DFT results

Task: estimate the r²SCAN result for CoNi [#62].
Answer: volume 11 Å³ per atom

Task: estimate the PBEsol result for H<sub>6</sub>Rb<sub>2</sub>Si [#225].
Answer: volume 14 Å³ per atom

Task: estimate the HSE06 result for C<sub>2</sub>Hf<sub>3</sub>Mo<sub>2</sub>N<sub>3</sub> [#160].
Answer: volume 11 Å³ per atom

Task: estimate the HSE12s result for CdMg<sub>4</sub>S<sub>6</sub>Sn [#10].
Answer: volume 19 Å³ per atom

Q: What does PBEsol give for Co<sub>3</sub>Cr<sub>2</sub>Ir<sub>3</sub> [#69] (+0.75% uniaxial strain along [100]) (remark: doubtful)?
A: The volume is 12 Å³ per atom.

Q: What does r²SCAN give for CuAgCdGeSe2Te2 [P1] (+2% uniaxial strain along [010])?
A: The volume is 27 Å³ per atom.

Task: estimate the r²SCAN result for Cd<sub>2</sub>STe<sub>3</sub>Zn<sub>2</sub> [#160].
Answer: volume 29 Å³ per atom

Q: What does r²SCAN give for CdMg [#123]?
A: The volume is 21 Å³ per atom.
Experiment gives CdMg (Pmma) a volume of 21.31 Å³/atom (diffraction).

Q: What does MS2 give for TeZn [#160]?
A: The volume is 28 Å³ per atom.
Experiment gives TeZn (F-43m) a volume of 28.08 Å³/atom (diffraction).

Task: estimate the PET-OMat-S (machine-learned potential) result for GaIn<sub>2</sub>N<sub>4</sub>Sc [#38].
Answer: volume 15 Å³ per atom

Task: estimate the PBEsol result for Cd<sub>6</sub>S<sub>2</sub>SeTe<sub>3</sub> [#156].
Answer: volume 30 Å³ per atom

Q: What does PBEsol give for AuLaSiZn<sub>2</sub> [#44] (+2.4% uniaxial strain along [100])?
A: The volume is 19 Å³ per atom.

Task: estimate the r²SCAN result for BaAuSn3 [I4mm] (-2% biaxial strain in the (001) plane).
Answer: volume 28 Å³ per atom
Experimentally, unstrained BaAuSn3 (I4mm) has a volume of 27.75 Å³/atom (293 K, diffraction).

Task: estimate the r²SCAN result for Hf<sub>4</sub>N<sub>3</sub> [#12] (-3% biaxial strain in the (001) plane).
Answer: volume 13 Å³ per atom

Q: What does PBEsol give for Al<sub>7</sub>CoCu<sub>4</sub> [#35] (at 16 GPa)?
A: The volume is 12 Å³ per atom.

Task: estimate the r²SCAN result for AgBr<sub>6</sub>RbSi [#149].
Answer: volume 35 Å³ per atom